Calculated properties

CdZnS2 (P3m1) by PBE → volume 23.0 Å^3/atom
Co3Pt2Ni3 (P-4m2), -0.8% biaxial strain in the (001) plane by SevenNet-l3i5 (machine-learned potential) → volume 12.0 Å^3/atom
MoPt (P-6m2), -2% biaxial strain in the (0001) plane by PBEsol → volume 14.6 Å^3/atom
InMnO3 (P63/mmc) by PW91 → volume 12.1 Å^3/atom
NbTiSiGe (Pmmm, No. 47) by PBE → volume 16.0 Å^3/atom
InBAl2P4 (Pm) by GFN1-xTB (tight binding) → volume 20.1 Å^3/atom
CsCl-type LaIn by PBEsol → volume 29.5 Å^3/atom
La$_2$Co$_3$ (Cmce, No. 64), (001) biaxial strain, ε = +1% by MACE-MPA-0 (machine-learned potential) → volume 19.4 Å^3/atom; vs experimental value: unstrained La2Co3 (Cmce): volume = 19.59 Å³/atom (diffraction)
GeSi$_{11}$ (P3m1, No. 156) by MACE-MPA-0 (machine-learned potential) → volume 20.6 Å^3/atom
Ti$_3$C$_2$Cr (P6$_3$/mmc, No. 194) by PBEsol → volume 11.8 Å^3/atom
Ag$_4$In$_7$Sb (R3m, No. 160) by PBE → volume 25.6 Å^3/atom
CuAu-ordered Ga$_{0.5}$Al$_{0.5}$N, uniaxially strained by +3% along [001] by revTPSS → volume 11.1 Å^3/atom
cadmium(II) sulfide (P6$_3$mc, No. 186) by SevenNet-l3i5 (machine-learned potential) → volume 26.2 Å^3/atom; vs experimental value: CdS (F-43m): volume = 24.81 Å³/atom (diffraction)
CaMnN$_2$ (P6$_3$/mmc, No. 194), FM spin arrangement by PBE → volume 10.9 Å^3/atom
Pd$_3$Ni$_5$Ge$_2$Si$_2$ (P3m1, No. 156) by r2SCAN → volume 12.8 Å^3/atom
Li$_6$CoMnN$_4$ (I222, No. 23), (001) biaxial strain, ε = -1.5% by PBEsol (remark: doubtful) → volume 8.4 Å^3/atom
B2 ScPt (Pm-3m, No. 221) by r2SCAN → volume 17.8 Å^3/atom; vs experimental value: volume = 17.45 Å³/atom (diffraction)
GaAl$_2$P$_3$ (C222, No. 21) by GFN1-xTB (tight binding) → volume 21.8 Å^3/atom
westerveldite (iron monoarsenide), (001) biaxial strain, ε = +0.8% by PBEsol → volume 13.0 Å^3/atom; vs experimental value: unstrained FeAs (Pnma): volume = 13.81 Å³/atom (diffraction)
beta-lithium aluminide (Fd-3m, No. 227), uniaxially strained by +2% along [001] by PBE+D3(BJ) → volume 15.3 Å^3/atom
Na3VO4 (I-42m) by LDA → volume 14.2 Å^3/atom
Ge$_2$InSb$_3$Se$_8$ (C222, No. 21) by PBEsol → volume 25.0 Å^3/atom
copper(I) aluminate (P3m1, No. 156) by r2SCAN → volume 11.0 Å^3/atom; vs experimental value: CuAlO2 (R-3m): volume = 10.04 Å³/atom (diffraction)
anatase-type stannic oxide, uniaxially strained by +3% along [001] by LDA → volume 13.6 Å^3/atom; vs experimental value: unstrained SnO2 (P42/mnm): volume = 11.92 Å³/atom (diffraction)